First-principles data

[PBEsol] CsCl-type MgAg: cell volume per atom = 17.7 Å³/atom; vs experimental value: volume 17.64 Å³/atom (diffraction)
[PET-OMAD-S (machine-learned potential)] cubic Laves phase ScAl₂: cell volume per atom = 17.8 Å³/atom
[PET-OMat-S (machine-learned potential)] trigonal ordered Ga₀.₅Al₀.₅P in P3m1, No. 156, +1% uniaxial strain along [0001]: cell volume per atom = 21.0 Å³/atom
[LDA] tetragonal ordered Ta₀.₅Nb₀.₅Ru in P4/mmm, No. 123: cell volume per atom = 15.3 Å³/atom
[PBEsol] rhombohedral SiTaC₂ in R-3m, No. 166: cell volume per atom = 9.7 Å³/atom
[PBEsol] hexagonal tungsten carbide, +3% biaxial strain in the (0001) plane: cell volume per atom = 10.8 Å³/atom; vs experimental value: unstrained WC (P-6m2): volume 10.32 Å³/atom (diffraction)
[PET-OMAD-S (machine-learned potential)] C15 LaIr₂: cell volume per atom = 18.7 Å³/atom; vs experimental value: volume 18.92 Å³/atom (diffraction)
[PBE] ScInN2 in P-4m2, -1.2% uniaxial strain along [001]: cell volume per atom = 15.3 Å³/atom
[PET-OMAD-S (machine-learned potential)] cubic KLiS in F-43m, No. 216: cell volume per atom = 25.4 Å³/atom
[PET-OMAD-S (machine-learned potential)] delafossite copper gallium oxide: cell volume per atom = 10.9 Å³/atom; vs experimental value: volume 11.32 Å³/atom (diffraction)
[rigid-ion Morse (force field)] monoclinic ZrO2 in P21/c: cell volume per atom = 11.8 Å³/atom; vs experimental value: volume 11.74 Å³/atom (diffraction)
[r²SCAN] delafossite PtCoO₂, +3% biaxial strain in the (0001) plane: cell volume per atom = 10.7 Å³/atom
[PET-OMat-S (machine-learned potential)] hexagonal boron phosphide in P-6m2, No. 187: cell volume per atom = 10.5 Å³/atom; vs experimental value: BP (F-43m): volume 11.77 Å³/atom (diffraction)
[r²SCAN+D3(BJ)] trigonal Hf₃CN₂ in P-3m1, No. 164: cell volume per atom = 11.8 Å³/atom
[PBEsol] AlB2-type zirconium diboride in P6/mmm, No. 191: cell volume per atom = 10.1 Å³/atom; vs experimental value: volume 10.18 Å³/atom (diffraction)
[LDA] ZrPt2Si2 in I4/mmm: cell volume per atom = 15.5 Å³/atom
[PBE+D3] B3 aluminum arsenide, +0.5% uniaxial strain along [001] (remark: doubtful): cell volume per atom = 23.0 Å³/atom; vs experimental value: unstrained AlAs (F-43m): volume 22.67 Å³/atom (diffraction)
[r²SCAN] hcp elemental silver, at 1.5 GPa: cell volume per atom = 17.1 Å³/atom; vs experimental value: Ag (P63/mmc) at ambient pressure: volume 17.81 Å³/atom (diffraction)
[PBE] fluorite-type ScH2 in Fm-3m: cell volume per atom = 9.0 Å³/atom; vs experimental value: volume 9.12 Å³/atom (diffraction)
[PBEsol] tetragonal lanthanum disilicide in I4/mmm, No. 139: cell volume per atom = 24.5 Å³/atom
[PBE] breithauptite (nickel antimonide) in P6₃/mmc, No. 194: cell volume per atom = 17.6 Å³/atom; vs experimental value: volume 17.28 Å³/atom (diffraction)
[MACE-MPA-0 (machine-learned potential)] tetragonal TiCuAl₂ in P4/mmm, No. 123: cell volume per atom = 14.6 Å³/atom
[PET-OMAD-S (machine-learned potential)] O3-NaRhO₂: cell volume per atom = 10.7 Å³/atom; vs experimental value: volume 10.75 Å³/atom (diffraction)
[PBEsol] BeCdSSe in P3m1, -0.75% biaxial strain in the (0001) plane: cell volume per atom = 20.3 Å³/atom